| Formula | Symmetry | Case | Method | Remark | Ionisation energy [eV] | experiment |
|---|---|---|---|---|---|---|
| hexagonal GeO2 | - | (0001) surface plane, 7.5 Å film | HSE06@PBE | - | 9.58 | - |
| Li4Cl3Br | R-3m | (11-20) surface, 3.7 Å film | PBE | - | 6.86 | - |
| vacancy-ordered double perovskite Cs2HfCl6 | - | (1 1 0) surface plane, 10.9 Å film | PBEsol | - | 7.13 | - |
| monoclinic W2MoS6 | Cm, #8 | 2D sheet, 1 layer | PBE+D3(BJ) | - | 5.77 | - |
| rhombohedral InSbTe3 | R3m, #160 | 2D sheet, 2 layers | PBE+D3(BJ) | doubtful | 4.33 | - |
| BAs | Fmm2 | sheet, 4 layers | r²SCAN | - | 4.84 | - |
| wurtzite SnC | P6_3mc, #186 | (11-20) surface plane, 10.7 Å film, hydrogen-capped | PBE | - | 4.56 | - |
| BP | P63/mmc | sheet, 1 layer | HSE06 | - | 5.43 | - |
| Nb2AsP | Pc | (010) surface, 14.3 Å film | WC | - | 3.91 | - |
| hexagonal diamond Si | P63/mmc | (10-10) surface, 9.9 Å film, hydrogen-capped | PW91 | - | 4.64 | - |
| monoclinic HfSnS4 | C2/m, #12 | 2D sheet, 2 layers | PBE | - | 6.54 | - |
| α-SnSe | Pnma | sheet, 2 layers | HSE06@PBE | - | 4.62 | SnSe (orthorhombic (GeS-type, Pnma)): ionisation energy = 4.92 eV ((100) face, XPS secondary cut-off) |